formula & symmetry & system & functional & remark & result & expt. \\
\hline
AlMo4W2Ti & R3m, no. 160 & -2% uniaxial strain parallel to [0001] & PET-OMat-S (machine-learned potential) & - & energy relative to the unstrained structure 4.982 meV per atom; axial stress under uniaxial loading (tensile positive) -5.229 GPa & - \\
BiSnCsBr6 & P-31m, no. 162 & - & PBEsol+D3(BJ) & doubtful: it includes the strain energy of another functional's geometry & total energy with respect to the P312-ordered phase 51.41 meV per atom & - \\
In2Ag2Cu4Ni & C2/m, no. 12 & - & DFT-PBEsol & - & lowest optical phonon frequency at Γ (imaginary shown as negative) 66.33 cm-1 & - \\
AlMn3Nb2 & Cmmm, no. 65 & - & PBEsol+DMFT & - & largest persistent d-electron local moment in the paramagnet 1.069 μB; instantaneous d-shell moment (maximum over sites) 2.260 μB; quasiparticle mass enhancement factor m*/m_b 2.155 & - \\
RuCoIr2Si2 & P3m1, no. 156 & - & PBEsol+DMFT & - & largest persistent d-electron local moment in the paramagnet 0.496 μB; instantaneous d-shell moment (maximum over sites) 1.483 μB; quasiparticle mass enhancement factor m*/m_b 1.307 & - \\
NiCo3Fe4 & I4/mmm, no. 139 & - & MACE-MPA-0 (machine-learned potential) & - & lowest optical phonon frequency at Γ (imaginary shown as negative) 147.7 cm-1 & - \\
Ti6O & P-31c & +2% biaxial strain in the (0001) plane & DFT-PBEsol & - & volume per atom 15.2 Å^3/atom & unstrained Ti6O (P-31c): volume = 15.49 Å³/atom (diffraction) \\
SnRb2Se2O8 & R-3m, no. 166 & - & DFT-PBEsol & - & hole effective mass (harmonic mean over directions) 2.360 m_e; Voigt–Reuss–Hill shear modulus 18.73 GPa; VRH Young's modulus 48.66 GPa; elastic stiffness c11 65.82 GPa; elastic stiffness c12 31.56 GPa & - \\
GaAl4B3Sb8 & Cm & - & DFT-r2SCAN & - & formation energy 0.13 eV atom⁻¹ & - \\
Pt4GeSe5 & R-3m, no. 166 & - & DFT-r2SCAN & - & formation energy -0.07 eV atom⁻¹ & - \\
Zr6HfSc & P-6m2, no. 187 & - & BEEF-vdW & - & mean density of states in a window of roughly ±0.2 eV centred on E_F 0.755 states/eV per atom & - \\
rock-salt yttrium monoselenide & Fm-3m, no. 225 & -0.8% uniaxial strain parallel to [001] & DFT-HSE06 & - & theoretical band gap 0.00 eV & unstrained YSe (Fm-3m): band gap = 0 eV (a metal, no gap) \\
Pt2Hf2SSe7 & P3m1, no. 156 & - & DFT-HSE06 & doubtful & theoretical E_g (direct) 1.119 eV & - \\
MoNbTe4 & P-3m1, no. 164 & - & r²SCAN+rVV10 & - & unit cell dimension a 3.617 Å; cell parameter along the c axis 28.13 Å; theoretical density 7.286 g/cm3; ⟨d_NN⟩ 2.763 Å; minimum first-shell distance around Te 2.737 Å; d_max from Te to its first coordination shell 2.790 Å & - \\
Al7NiRh2Ru4 & C2/m, no. 12 & P = 9 GPa & DFT-r2SCAN & - & d_max from Ru to its first coordination shell 2.954 Å; relative change in volume ΔV/V_0 -3.802 % & - \\
Sc2Si4O11 & P-1 & +1.6% uniaxial strain along [100], other dimensions held & r²SCAN+rVV10 & - & effective mass of electrons 1.29 m_e & - \\